Calculated properties

Compound; Symmetry; Case; experiment; Method; Remark; Result
CoNi2Cu; P-6m2, No. 187; -; -; PET-OMat-S (machine-learned potential); -; "shear modulus (Hill average) 80.76 GPa; Young's modulus (Hill average) 211.0 GPa; elastic constant C11 304.3 GPa; elastic constant C12 142.2 GPa; elastic constant C13 101.3 GPa; elastic constant C33 334.8 GPa"
LaLuO3; P3m1, No. 156; +0.8% uniaxial deformation along [0001]; -; AM05; -; volume 14.2 Å³ per atom
forsterite (Mg2SiO4); Pnma; -4.5% uniaxial strain along [100]; -; DFT (PBEsol); -; electron effective mass 0.41 electron masses
Au2CuSn3; C2/m, No. 12; -; -; WC; -; density of states within about 0.4 eV of the Fermi level 0.373 states/eV per atom
Sr5Al9; R-3m, No. 166; under biaxial strain of -1% in the (0001) plane; -; vdW-DF2; -; density of states within about 0.4 eV of the Fermi level 0.454 states/eV per atom
t-Te; -; -; -; MACE-MPA-0+D3(BJ) (machine-learned potential); doubtful: it relaxed to a cell whose proportions differ from the given one's by over 8%; lowest optical phonon at the zone centre (negative if imaginary) 69.78 cm⁻¹
HfZr5N6; C2/m, No. 12; under +1.5% shear between [010] and [001]; -; MACE-MPA-0 (machine-learned potential); -; "energy relative to the unstrained cell 1.089 meV/atom; shear stress 1.916 GPa"
HgZn4S3Se2; R3m, No. 160; -; -; Stillinger-Weber (force field); -; volume 22.0 Å³ per atom
GaAlSbAs; R3m, No. 160; -; -; MS2; -; formation energy -0.31 eV per atom
SnSiGe2; P3m1, No. 156; +3% uniaxial deformation along [11-20]; -; DFT-LDA; -; volume 24.7 Å³ per atom
AuScPb2; Fm-3m; -; -; PET-MAD-S 1.6 (machine-learned potential); -; "elastic constant C11 32.70 GPa; elastic constant C12 66.03 GPa; elastic constant C44 -18.35 GPa"
Ag3Cu3Sn2; Pmm2, No. 25; -; -; DFT (PBE); -; density of states within about 0.2 eV of the Fermi level 0.286 states/eV per atom
ZrNbF6; Fm-3m, No. 225; -; -; TPSS; -; calculated band gap 0.00 eV
wurtzite InSb; -; under biaxial strain of -0.8% in the (0001) plane; unstrained InSb (zincblende, F-43m): highest zone-centre phonon = 179.6 cm⁻¹ (300 K, polarized micro-Raman); MACE-MPA-0+D3(BJ) (machine-learned potential); without LO-TO splitting; highest zone-center phonon 184 cm⁻¹
MnCoGe; P63/mmc; +2% biaxial strain in the (0001) plane; unstrained MnCoGe (Ni2In type, P63/mmc): saturation moment per atom = 0.92 μB; DFT-LDA; -; magnetic moment 1.05 μB per atom
La2O2Te; I4/mmm, No. 139; under biaxial strain of +2% in the (001) plane; -; PBE+D3; -; calculated band gap 1.87 eV
Ruddlesden–Popper Sr3Co2O5Cl2; -; -1.5% uniaxial deformation along [110]; -; r2SCAN meta-GGA; -; "density of states within about 0.4 eV of the Fermi level 0.418 states/eV per atom; spin polarisation near the Fermi level -58.23 %"
MgZnAl4O8; F-43m; +2.25% biaxial strain in the (001) plane, other dimensions held; -; rigid-ion Morse (force field); -; "energy relative to the unstrained cell 12.98 meV/atom; mean in-plane stress, positive in tension 9.367 GPa"
MgCo2Sn2S2; C2/m, No. 12; under biaxial strain of -4.5% in the (001) plane; -; DFT (PBE); -; magnetic moment 0.00 μB per atom
C15 TaV2; Fd-3m, No. 227; +1% uniaxial deformation along [001]; -; DFT (PBEsol); without LO-TO splitting; highest zone-center phonon 371 cm⁻¹
Al2SeS; R3m; -; -; DFT-LDA; -; calculated smallest direct gap 2.257 eV
InBN2; P3m1, No. 156; -; -; DFT (PBE); -; "density 5.941 g/cm³; mean distance to the nearest neighbour 1.714 Å; lattice constant a 3.082 Å; lattice constant c 5.222 Å; mean distance from the In site to its 4 nearest neighbours 2.097 Å"
ZrSSe; -; two-dimensional structure; -; GFN1-xTB (tight binding); without LO-TO splitting; highest zone-center phonon 272 cm⁻¹
Cd3F2Br4; I4/mmm, No. 139; under biaxial strain of +2.4% in the (001) plane; -; r2SCAN meta-GGA; without LO-TO splitting; highest zone-center phonon 508 cm⁻¹